monoclinic ordered PbS0.25Te0.625Se0.125 in P2/m; r2SCAN (remark: doubtful); reciprocal of the direction-averaged inverse hole effective mass: 0.135 m_e
monoclinic K2CaBr4 in C2/m; PBEsol (remark: doubtful); reciprocal of the direction-averaged inverse hole effective mass: 1.865 m_e
rhombohedral Cs3K2AuAs2 in R-3m; r2SCAN+SOC; reciprocal of the direction-averaged inverse hole effective mass: 0.984 m_e
monoclinic Sn2ZrF8 in C2/m, free-standing 2D crystal, number of layers: 2; rVV10 (remark: doubtful); reciprocal of the direction-averaged inverse hole effective mass: 1.964 m_e
rhombohedral Al4NP3 in R3m; optB88-vdW; reciprocal of the direction-averaged inverse hole effective mass: 0.383 m_e
monoclinic NbTeSeI2 in C2/m; r2SCAN+D3(BJ); reciprocal of the direction-averaged inverse hole effective mass: 1.212 m_e
CsBiSSe in R3m; HSE06 (remark: doubtful); reciprocal of the direction-averaged inverse hole effective mass: 0.744 m_e
monoclinic Ga2BP3 in Cm; r2SCAN+SOC; reciprocal of the direction-averaged inverse hole effective mass: 0.276 m_e
orthorhombic Rb2PdBr3I in Amm2; PBEsol (remark: doubtful); reciprocal of the direction-averaged inverse hole effective mass: 2.238 m_e
Ti2PtS4Se2 in Cm; rev-vdW-DF2 (remark: doubtful: the gap is so narrow that the bands may be inverted); reciprocal of the direction-averaged inverse hole effective mass: 0.532 m_e
scheelite-type SrMoO4 in I41/a; PBEsol; reciprocal of the direction-averaged inverse hole effective mass: 2.483 m_e; arithmetic mean of the Voigt and Reuss shear moduli: 33.95 GPa; E_VRH: 88.03 GPa; elastic constant C11: 120.2 GPa; elastic constant C12: 61.37 GPa; elastic constant C13: 46.42 GPa; vs lab value: shear modulus = 33.4 GPa (Hill average from single-crystal elastic constants, ultrasonic pulse), Young's modulus = 87 GPa, C11 = 115.46 GPa (single crystal), C12 = 59.9 GPa (tetragonal), C13 = 48 GPa (ultrasound velocities)
rhombohedral MoSSe in R3m; LDA; reciprocal of the direction-averaged inverse hole effective mass: 1.019 m_e
rhombohedral MgAlGaHfO6 in R3; PBEsol (remark: doubtful); reciprocal of the direction-averaged inverse hole effective mass: 2.681 m_e
monoclinic ordered Rb0.5K0.5SbS2 in C2; r2SCAN+D3(BJ); reciprocal of the direction-averaged inverse hole effective mass: 0.972 m_e
hexagonal Ca3SeC3 in P-6m2; WC; reciprocal of the direction-averaged inverse hole effective mass: 0.634 m_e
Ca3Al2O6 in I4/mmm; vdW-DF3-opt1; reciprocal of the direction-averaged inverse hole effective mass: 1.026 m_e
CdAlCl4 in P-1; LDA (remark: doubtful); reciprocal of the direction-averaged inverse hole effective mass: 2.864 m_e
hexagonal BeZn2STe2 in P63mc; PBEsol; reciprocal of the direction-averaged inverse hole effective mass: 0.277 m_e; arithmetic mean of the Voigt and Reuss shear moduli: 29.84 GPa; E_VRH: 76.76 GPa; elastic constant C11: 99.84 GPa; elastic constant C12: 38.81 GPa
Na2CuCaYS4 in P-42m; PBEsol; reciprocal of the direction-averaged inverse hole effective mass: 1.507 m_e
InCdTiCl6 in P312; HSEsol; reciprocal of the direction-averaged inverse hole effective mass: 4.423 m_e; maximum local spin moment: 0.879 μ_B
monoclinic ordered K2SiAs0.5P1.5 in Cm; PBEsol; reciprocal of the direction-averaged inverse hole effective mass: 0.864 m_e; arithmetic mean of the Voigt and Reuss shear moduli: 12.73 GPa; E_VRH: 32.79 GPa; maximum phonon frequency at Γ (simulation cell): 476.9 cm-1; mixing enthalpy with respect to Ibam K2SiP2 and Ibam K2SiAs2: 1.430 meV per atom; ν_VRH: 0.288
Ba2V2O7 in C2/m; r2SCAN; reciprocal of the direction-averaged inverse hole effective mass: 2.862 m_e
Cd2HgSeTe2 in Cmc21; TM; reciprocal of the direction-averaged inverse hole effective mass: 0.155 m_e
orthorhombic CsHg2TlSe4 in I222; LAK (remark: doubtful); reciprocal of the direction-averaged inverse hole effective mass: 1.477 m_e
Cd4HgSeTe4 in P1; r2SCAN; reciprocal of the direction-averaged inverse hole effective mass: 0.162 m_e; mixing enthalpy with respect to I-4 Cd5SeTe4 and I-4 Hg5SeTe4: 3.958 meV per atom
monoclinic ordered Al0.4Ga0.6P0.4As0.6 in Cm; r2SCAN; reciprocal of the direction-averaged inverse hole effective mass: 0.329 m_e; mixing enthalpy with respect to Imm2 Al5P2As3 and Imm2 Ga5P2As3: 1.224 meV per atom
orthorhombic TeSO4 in Ima2; MS2 (remark: doubtful); reciprocal of the direction-averaged inverse hole effective mass: 3.960 m_e
monoclinic ordered W0.8Mo0.2S1.2Te0.8 in Cm; r2SCAN+D3(BJ)-ATM; reciprocal of the direction-averaged inverse hole effective mass: 1.046 m_e
monoclinic ordered Cs0.5Rb0.5NaZnS2 in C2; PBEsol; reciprocal of the direction-averaged inverse hole effective mass: 0.785 m_e; mixing enthalpy with respect to C2/c CsNaZnS2 and C2/c RbNaZnS2: 2.177 meV per atom
tetragonal Al2SnTe in I-42d; r2SCAN (remark: doubtful); reciprocal of the direction-averaged inverse hole effective mass: 0.217 m_e
NaLi2Au3C6 in R32; PBEsol (remark: doubtful); reciprocal of the direction-averaged inverse hole effective mass: 1.156 m_e
triclinic ordered Mo1.5W0.5OsTe4 in P1; PBEsol (remark: doubtful: the gap is so narrow that the bands may be inverted); reciprocal of the direction-averaged inverse hole effective mass: 0.567 m_e